Calculated properties

Calculations on AsCuLi<sub>2</sub> (space group Fm-3m) (lattice fixed to that of Li<sub>2</sub>NaAs) with DFT (LDA) yield a density of states within about 0.2 eV of the Fermi level of 0.347 states/eV per atom and a mean Fermi velocity of 5.346 10⁵ m/s.

Calculations on TaVN2 (space group P4/mmm) with SCAN yield a mean Fermi velocity of 5.080 10⁵ m/s.

With DFT-r2SCAN, we obtain for O<sub>6</sub>PbSnTiZr (space group Imm2) (+2.4% (001) biaxial strain) a hole mass (harmonic mean over directions) of 0.672 m_e, an energy relative to the unstrained cell of 8.243 meV/atom and a mean in-plane stress, positive in tension of 4.465 GPa.

With DFT-PBEsol, we obtain for C40 CrSi<sub>2</sub> a calculated smallest direct gap of 0.530 eV. Measurements on it find a smallest direct gap of 0.67 eV (optical absorption).

Calculations on ClCsI<sub>2</sub>Sr (space group P4/mmm) with MACE-MPA-0 (machine-learned potential) (remark: without LO-TO splitting) yield a highest zone-center phonon of 214 cm⁻¹.

With DFT-PBEsol, we obtain for La2Pd2ZnSn (space group Pc) (+1.2% biaxial strain in the (100) plane) a lattice constant a of 5.776 Å, a lattice constant b of 5.936 Å, a lattice constant c of 8.708 Å, a density of 8.204 g/cm³, a mean distance to the nearest neighbour of 2.729 Å and a shortest distance from La to its first shell of neighbours of 3.040 Å.

Calculations on ordered InSb<sub>0.25</sub>As<sub>0.75</sub> (space group P3m1) (-0.8% (0001) biaxial strain) with SevenNet-l3i5 (machine-learned potential) yield a volume of 31.0 Å³ per atom.

Calculations on HfO<sub>6</sub>Pb<sub>2</sub>Sn (space group R3m) with DFT-PBE (remark: doubtful) yield a hole mass (harmonic mean over directions) of 0.979 m_e.

Calculations on Al<sub>2</sub>MgNbO<sub>6</sub> (space group R32) with MACE-MPA-0 (machine-learned potential) yield a volume of 9.6 Å³ per atom.

With DFT-PBE, we obtain for Cs2GeCl6 (space group Fm-3m) (remark: without LO-TO splitting) a highest zone-center phonon of 284 cm⁻¹.

Calculations on Sr2N (space group R-3m) (+0.8% uniaxial strain along [0001]) with PET-OMAD-S (machine-learned potential) yield a lowest optical phonon at the zone centre (negative if imaginary) of 104.3 cm⁻¹.

Calculations on wurtzite InSb (+2% (11-20) biaxial strain) with DFT (LDA) (remark: without LO-TO splitting) yield a highest zone-center phonon of 177 cm⁻¹. Experiment gives unstrained InSb (zincblende, F-43m) a highest zone-centre phonon of 179.6 cm⁻¹ (300 K, polarized micro-Raman).

With DFT-r2SCAN, we obtain for B2 TiRu (space group Pm-3m) a density of states within about 0.2 eV of the Fermi level of 0.241 states/eV per atom.

With DFT-PBE, we obtain for AlO<sub>4</sub>Ta (space group C2/m) (uniaxially strained by +3% along [010]) a volume of 12.3 Å³ per atom. When unstrained AlO4Ta (C2/m) is measured, the volume is 11.73 Å³/atom (diffraction).

With DFT-PBE, we obtain for ordered W<sub>0.5</sub>Mo<sub>0.5</sub>O<sub>3</sub> (space group C2/m) a volume of 13.7 Å³ per atom.

Calculations on Cd<sub>2</sub>S<sub>3</sub>Zn (space group I-4m2) (+3% (001) biaxial strain, out-of-plane dimension fixed) with PET-OMat-S (machine-learned potential) yield an energy relative to the unstrained cell of 15.37 meV/atom and a mean in-plane stress, positive in tension of 3.195 GPa.

With DFT-r2SCAN, we obtain for LaNiSi (space group I4<sub>1</sub>md) (-4.5% (001) biaxial strain, out-of-plane dimension fixed) a mean distance to the nearest neighbour of 2.555 Å, a shortest distance from Si to its first shell of neighbours of 2.309 Å and a longest distance from Si to its first shell of neighbours of 2.333 Å.

Calculations on BaSb2 (space group Pa-3) with DFT-PBE yield a density of states within about 0.4 eV of the Fermi level of 1.311 states/eV per atom and an energy relative to the P21/m structure of 472.9 meV/atom.

Calculations on O<sub>8</sub>TaTi<sub>2</sub>V (space group Cmm2) with DFT-PBEsol yield a lattice constant a of 6.511 Å, a lattice constant b of 6.549 Å, a lattice constant c of 5.931 Å, a density of 5.983 g/cm³ and a mean distance to the nearest neighbour of 1.950 Å.

Calculations on CoRe<sub>2</sub>Si (space group F-43m) with PET-OMat-S (machine-learned potential) (remark: doubtful: the cell is unstable against strain in DFT) yield an elastic constant C11 of 262.5 GPa, an elastic constant C12 of 265.0 GPa and an elastic constant C44 of 77.61 GPa.

With DFT (LDA), we obtain for rutile O<sub>2</sub>W (remark: without LO-TO splitting) a highest zone-center phonon of 776 cm⁻¹.

Calculations on Ba3ZrTi2O9 (space group Cmm2) with DFT-r2SCAN (remark: doubtful) yield a hole mass (harmonic mean over directions) of 1.343 m_e.

With DFT (LDA), we obtain for Al<sub>10</sub>NbW (space group P312) (-0.75% (0001) biaxial strain) (remark: doubtful) a density of states within about 0.4 eV of the Fermi level of 0.301 states/eV per atom.

Calculations on O<sub>6</sub>Rb<sub>2</sub>TaV (space group C2/m) with PBE+U yield a largest spin moment on one atom of 0.000 μB.